Compound; Symmetry; System; Functional; Volume [Å³ per atom]; measured
intermetallic IrCo₂AgAl₄; C2/m; R-3m order; MACE-MPA-0 (machine-learned potential); 13.3; -
intermetallic NiCu₄Al₅; P3m1; -; r2SCAN; 13.2; -
Al₅InPSb₅; P3m1; -; PET-OMat-S (machine-learned potential); 29.5; -
intermetallic VCu₂; Immm; -; r2SCAN; 12.0; -
ordered MgSe₀.₇₅S₀.₂₅; P4̄3m; -; r²SCANh; 25.1; -
C₁₄H₁₂O₈S₄; P1̄; -; rVV10; 11.0; volume 11.43 Å³/atom (100 K, diffraction)
ordered TiTe₁.₂₅S₀.₇₅; Cm; -; r²SCAN+D3(BJ); 24.5; -
Mg₃Se₄Te₂Zn₃; P3m1; -; r²SCANh; 26.4; -
intermetallic LiCu₈; I4/mmm; -; r²SCAN+SOC; 11.5; -
intermetallic Fe₂Pd₃Ni₃; Pm; -1.5% biaxial strain in the (001) plane; EAM (force field); 12.6; -
magnesium lead selenide MgPb₅Se₆; R32; -; LDA; 32.0; -
Pb2ZrSnO6; Pm; +1.5% biaxial strain in the (001) plane; r2SCAN; 14.5; -
intermetallic V₄Mo₃Mn₂; P3̄m1; at 8 GPa; PET-OMat-S (machine-learned potential); 13.1; -
Cd₄S₃Se₂Sn; I4/mmm; at 1 GPa; r2SCAN; 22.0; -
indium magnesium antimonide InMgSb; R3m; -1.2% biaxial strain in the (0001) plane; PBEsol; 26.7; -
cadmium mercury zinc sulfide CdHg₂Zn₂S₅; R3m; at 4 GPa; PBEsol; 21.4; -